First-principles data

## C4H7I2NS2 in Cc, +2.4% uniaxial strain along [010]
HSE06 results
calculated min. direct gap: 3.251 eV

## C6H6BFO2 in P2_1/c, +2% biaxial strain in the (010) plane, other dimensions held
HSE06+D3 results
calculated min. direct gap: 5.006 eV
mh* (harmonic average over directions): 3.558 mₑ
energy relative to the unstrained structure: 0.170 meV/atom
average of the two in-plane principal stresses (tension taken as positive): 0.607 GPa

## C3H6CrN2O6 in P2_1/m, -1.5% biaxial strain in the (001) plane
LDA results
calculated min. direct gap: 1.383 eV

## Bi2Sb4Se9 in P-1
HSE06+D3(BJ) results
calculated min. direct gap: 0.490 eV
mh* (harmonic average over directions): 0.236 mₑ

## Li5HCl4 in I4/mmm
GW (G0W0@r²SCAN) results
calculated min. direct gap: 7.380 eV

## NaInHfF6 in P312, +1% biaxial strain in the (10-10) plane
LC-ωPBE results
calculated min. direct gap: 10.60 eV

## GaAl2Sb3 in P3m1, P3m1 order with 33% unlike pairs
HSE06 results
calculated min. direct gap: 0.988 eV
E − E(P63mc ordering): 0.002 meV/atom

## KGaSiS4 in I-4
BEEF-vdW results
calculated min. direct gap: 3.154 eV

## RbCN in R3m
r2SCAN results
calculated min. direct gap: 6.196 eV

## Cs2CaClI3 in Immm
r²SCAN0 results
calculated min. direct gap: 6.151 eV

## Mg2SnO4 in Cmc2_1
r²SCAN0 results
calculated min. direct gap: 5.654 eV

## C6H4ClNO in P2_1
mTASK results
calculated min. direct gap: 1.456 eV

## SrZrTeO6 in P312, at 6 GPa
LDA results
calculated min. direct gap: 2.931 eV

## LiAuCl2 in R-3m
GW (G0W0@r²SCAN) results
calculated min. direct gap: 5.853 eV

## 2H-WSe2 in P63/mmc, +3.38% shear strain between [11-20] and [1-100]
HSE06 results
calculated min. direct gap: 1.925 eV
experiment: unstrained WSe2 (P63/mmc): smallest direct gap = 1.69 eV (0 K, reflectance of the A exciton)

## C34H28N4 in C2/m, at 1.5 GPa
SCC-DFTB+LJ (tight binding) results
calculated min. direct gap: 1.901 eV

## Au2AlGaS4 in I222
GW (G0W0@HSE06) results
calculated min. direct gap: 2.130 eV

## Ga2Al2NP3 in Cm, +2% biaxial strain in the (100) plane, other dimensions held
DD-RSH-CAM results
calculated min. direct gap: 1.196 eV

## K2Ti4O9 in C2/m, at 12 GPa
r²SCAN+D3(BJ) results
calculated min. direct gap: 3.670 eV
experiment: K2Ti4O9 (C2/m) at ambient pressure: band gap = 3.54 eV (optical absorption edge)

## ZrTi3Ni4In2Sb2 in C2
HSE06 results
calculated min. direct gap: 0.575 eV
mh* (harmonic average over directions): 0.740 mₑ

## Ca2SiS4 in P21/m
HSE06 results
calculated min. direct gap: 3.886 eV

## FeSeO in P2_1/c, at 15 GPa
SOGGA results
calculated min. direct gap: 0.707 eV

## SiSSe in Ima2
r²SCAN+D3(BJ) results
calculated min. direct gap: 2.855 eV

## Pb2GeCl6 in R-3m
HSE06 results
calculated min. direct gap: 3.624 eV
mh* (harmonic average over directions): 1.713 mₑ